With r²SCAN+D3(BJ), we obtain for ordered InAs0.5Sb0.5 (space group P3m1, no. 156) a calculated VBM–CBM gap of 0.00 eV. In the lab, InAs0.5Sb0.5 (alloy, zinc blende, F-43m) shows a band gap of 0.11 eV (film, 5 K, magneto-infrared transmission).